Simulation summary

DFT (r2SCAN) gives CdPdZr4 (space group P4/mmm, tetragonal) an atomic volume of 21.3 A^3/atom. r2SCAN+rVV10 gives Sn3PI3 (space group R3m, rhombohedral) an atomic volume of 36.6 A^3/atom. DFT (r2SCAN) predicts that ScCuTe2 (space group P3m1, trigonal) has an atomic volume of 25.9 A^3/atom. DFT (r2SCAN) predicts that PbSr2B6S12 (space group Cc, monoclinic) has an atomic volume of 22.2 A^3/atom. DFT (r2SCAN) gives RuZr2Si2 (space group C2/m, monoclinic) an atomic volume of 16.9 A^3/atom. DFT (r2SCAN) predicts that Al2GaV (space group I-4m2, tetragonal) has an atomic volume of 14.3 A^3/atom. r2SCAN+rVV10 gives HgAgSI (space group P212121, orthorhombic) an atomic volume of 28.8 A^3/atom. Experiment gives HgAgSI (Pmma) a volume of 29.06 Å³/atom (diffraction). PBE0 gives Nb4ReOs3 (space group Im-3m) an atomic volume of 15.8 A^3/atom. DFT (r2SCAN) gives AlInSr (space group Pnma, orthorhombic) an atomic volume of 27.3 A^3/atom. DFT (r2SCAN) predicts that Sn3Pt2IrNb2 (space group Imm2, orthorhombic) has an atomic volume of 22.5 A^3/atom. DFT (r2SCAN) gives IrAgO3 (space group Cmcm, orthorhombic) an atomic volume of 11.8 A^3/atom. r2SCAN+rVV10 gives MgBi2I2 (space group R-3m, rhombohedral) an atomic volume of 36.1 A^3/atom. DFT (r2SCAN) predicts that RbH2IBr2 (space group Cm, monoclinic) has an atomic volume of 32.5 A^3/atom. r2SCAN+rVV10 gives LaNaGeSe4 (space group P21, monoclinic) an atomic volume of 27.1 A^3/atom. DFT (r2SCAN) predicts that TaTiLaO6 (space group Pna21, orthorhombic) has an atomic volume of 12.6 A^3/atom. DFT (r2SCAN) predicts that NiPS4 (space group P-1, triclinic) has an atomic volume of 20.6 A^3/atom. DFT-PBE gives Al6Fe2NaSi3 (space group P6/mmm, hexagonal) an atomic volume of 16.3 A^3/atom. DFT-PBEsol predicts that RbNi3HgS2 (space group R-3m) has an atomic volume of 21.6 A^3/atom. r2SCAN+rVV10 predicts that Ca2NiCN3 (space group P4/mbm, tetragonal) has an atomic volume of 13.5 A^3/atom. r2SCAN+rVV10 gives GaGeTe3 (space group R-3, rhombohedral) an atomic volume of 29.6 A^3/atom. DFT (r2SCAN) gives Zr3Tl4 (space group P4/mbm) an atomic volume of 24.7 A^3/atom. DFT (r2SCAN) gives BiO(IO3) (space group Pca21) an atomic volume of 15.1 A^3/atom. In the lab, it shows a volume of 14.96 Å³/atom (296 K, diffraction). DFT (r2SCAN) gives BiNaS2 (space group C2/c, monoclinic) an atomic volume of 24.2 A^3/atom. DFT (r2SCAN) gives VAlO4 (space group Fd-3m, cubic) an atomic volume of 10.9 A^3/atom. DFT (r2SCAN) gives Al2Ga3Ba (space group I4/mmm, tetragonal) an atomic volume of 22.8 A^3/atom. DFT-PBEsol predicts that Sc4Se4S (space group I4/m) has an atomic volume of 20.7 A^3/atom. DFT (r2SCAN) predicts that BaKSiP2 (space group Fmmm, orthorhombic) has an atomic volume of 30.6 A^3/atom. r2SCAN+rVV10 predicts that Ti3C2O2 (space group R-3m, rhombohedral) has an atomic volume of 10.8 A^3/atom. hybrid DFT (HSE06) predicts that InRbO2 (space group R-3m, rhombohedral) has an atomic volume of 15.5 A^3/atom. r2SCAN+rVV10 predicts that SnPb2F6 (space group I4/mmm, tetragonal) has an atomic volume of 16.8 A^3/atom. r2SCAN+rVV10 gives TeO2 (space group P212121, orthorhombic) an atomic volume of 15.1 A^3/atom. Measurements on it find a volume of 15.23 Å³/atom (diffraction). r2SCAN+rVV10 predicts that SiAsH (space group Cmc21, orthorhombic) has an atomic volume of 17.5 A^3/atom.